vdW-DF2 run on cubic perovskite KTaO3 finished: formation energy = -3.03 eV atom⁻¹ [measured: formation enthalpy -1408 kJ/mol (perovskite, powder, calorimetry)]
HSEsol run on Heusler Ni2VSn in Fm-3m finished: mean atomic volume = 13.3 A^3/atom [measured: volume 13.74 Å³/atom (diffraction)]
optB86b-vdW run on neighborite (NaMgF3) finished: unit-cell edge length a = 5.528 Å, lattice constant b = 7.692 Å, lattice constant c = 5.367 Å [measured: a = 5.486, b = 7.666, c = 5.361 Å (293 K, powder X-ray diffraction, on the paper's own axes)]
HSE06+D3 run on Th2S3 in Pnma finished: calculated electronic band gap = 0.00 eV
BLYP run on rock salt LiH finished: zone-center transverse-optic mode frequency ωTO = 510 cm-1 [measured: zone-centre TO phonon 587 cm⁻¹ (7Li isotope, infrared reflectivity)]
revPBE run on tetragonal Na3PS4 (remark: the highest polar mode's) finished: zone-center transverse-optic mode frequency ωTO = 534 cm-1
BLYP run on K2CuIn3Se6 in C2/c (remark: it relaxed far from the starting structure) finished: unit-cell edge length a = 11.951 Å, lattice constant b = 11.994 Å, lattice constant c = 22.231 Å, unit-cell angle β = 97.99 degrees
PBE+D3 run on PrScO3 in Pnma (remark: of the electrons alone, at long wavelengths) finished: refr. index = 2.22, refractive index anisotropy (Δn) = 0.0589 [measured: PrScO3 (Pnma): refractive index 2.2 (film, ellipsometry at 400 nm)]
AM05 run on HoPt3 in Pm-3m finished: formation energy = -1.03 eV atom⁻¹
LDA run on rock salt TbN finished: elastic constant C33 = 394 GPa, elastic constant C44 = 122 GPa, elastic constant C66 = 122 GPa
RPBE run on fluorite-type TiH2 finished: mean atomic volume = 7.4 A^3/atom [measured: volume 7.25 Å³/atom (diffraction)]
vdW-DF2 run on Heusler Ru2HfSn finished: mean atomic volume = 17.9 A^3/atom
PBE+D3 run on CsOs2O6 in Fd-3m finished: unit-cell edge length a = 10.200 Å [measured: a = 10.149 Å (β-pyrochlore)]
RPBE run on Zr2SnC MAX phase in P63/mmc finished: formation energy = -0.77 eV atom⁻¹
vdW-DF3-opt2 run on colquiriite LiCaAlF6 finished: K0 = 72 GPa
PBEsol run on gamma-Ni31Si12 finished: elastic constant C33 = 336 GPa, elastic constant C44 = 64.5 GPa, elastic constant C66 = 78.6 GPa